First-principles data

At the r²SCAN level, ZrSc5Ru8In2 (P2/m) shows a density of electronic states g(E) within roughly 0.4 eV on either side of the Fermi level of 0.742 states/eV per atom, a polycrystalline shear modulus in the Voigt-Reuss-Hill approximation of 72.79 GPa, an aggregate Young's modulus Y (VRH) of 190.3 GPa, a Poisson's ratio νH in the Hill approximation of 0.307, an isotropic aggregate VP of 5.531 km s⁻¹ and an isotropic aggregate VS of 2.916 km s⁻¹.
According to r²SCAN, inverse Heusler Mn2FeGa (F-43m, cubic) has a magnetization M of 1.80 μ_B/atom. Measurements on Mn2FeGa (tetragonal Heusler (D0_22-type), I4/mmm) find a saturation moment per atom of 0.1775 μB (5 K, magnetometry).
According to PBEsol, cubic Mo4RhPt (F-43m, cubic) has an enthalpy of formation of 0.19 eV atom⁻¹.
According to PBEsol, rhombohedral Fe4C3O (R-3m, rhombohedral) has a theoretical energy band gap of 0.00 eV.
At the PET-OMat-S (machine-learned potential) level, tetragonal MnCo2Ni (P4/mmm, tetragonal) (remark: not the ground state) shows an elastic constant C44 of 154.0 GPa, a Poisson's ratio νH in the Hill approximation of 0.153, an isotropic aggregate VP of 5.408 km s⁻¹, an isotropic aggregate VS of 3.463 km s⁻¹ and a Debye temperature (elastic) of 512.7 K.
According to r²SCAN, orthorhombic Ta6CrOsRu4 (Immm, orthorhombic) (at 3 gigapascals) has a unit-cell edge length a of 4.375 Å, a lattice parameter b of 6.393 Å, a c-axis lattice parameter of 13.19 Å, a density of 15.59 g/cc, an avg. NN distance rNN of 2.680 Å and a shortest Ru–neighbor distance in the first coordination shell of 2.688 Å.
According to v2-sregTM, hexagonal Ni6ZnGe (P-6m2, hexagonal) has a density of electronic states g(E) within roughly 0.2 eV on either side of the Fermi level of 0.906 states/eV per atom, a near-EF spin polarization of -59.09 % and a maximum site-projected spin moment of 0.269 Bohr magnetons.
According to rev-vdW-DF2, rhombohedral GeBi6Te10 (R-3m, rhombohedral) (-3.6% biaxial strain in (0001), no Poisson relaxation) has a strain-induced change in total energy of 27.13 meV/atom and an average in-plane stress (tensile positive) of -3.789 GPa.
At the MACE-MPA-0 (machine-learned potential) level, hexagonal YbAu3B2 (P6/mmm, hexagonal) (remark: doubtful: it relaxed to a cell whose proportions differ from the given one's by over 8%) shows a polycrystalline shear modulus in the Voigt-Reuss-Hill approximation of 24.24 GPa, an aggregate Young's modulus Y (VRH) of 68.04 GPa, an elastic constant C11 of 122.7 GPa, an elastic constant C12 of 99.02 GPa, an elastic constant C13 of 115.5 GPa and an elastic constant C33 of 210.1 GPa.
At the TASK level, rhombohedral KCuC2N2 (R-3m, rhombohedral) shows an average electron effective mass of 1.20 m_0.
According to HSE06, InGaAl3Sb5 (R3m) (-1.5% biaxial strain in the (0001) plane) has a theoretical min. direct gap of 1.047 eV.
According to AM05, MoCoGaC (P-3m1) (remark: doubtful: it includes the strain energy of another functional's geometry) has an enthalpy of formation of -0.13 eV atom⁻¹.
At the PET-OMat-S (machine-learned potential) level, trigonal Ta2TiSiC4 (P3m1, trigonal) shows an enthalpy of formation of -0.06 eV atom⁻¹.
At the r2SCAN+rVV10 level, hexagonal NbMoSeTe3 (P-6m2, hexagonal) (-2.25% uniaxial deformation along [1-100], cell otherwise fixed) shows a density of electronic states g(E) within roughly 0.4 eV on either side of the Fermi level of 0.546 states/eV per atom, a strain-induced change in total energy of 5.312 meV/atom and a σ_uniaxial (tensile > 0) of -2.813 GPa.
According to HSE06, monoclinic IrSbP (P2_1/c, monoclinic) (+1.6% equibiaxial strain in (001)) has a unit-cell edge length a of 6.301 Å, a lattice parameter b of 6.260 Å, a c-axis lattice parameter of 6.206 Å, a density of 10.18 g/cc, an avg. NN distance rNN of 2.428 Å and a shortest Ir–neighbor distance in the first coordination shell of 2.360 Å.
According to vdW-DF2, cubic InTi4NiSe8 (F-43m, cubic) has a magnetization M of 0.19 μ_B/atom.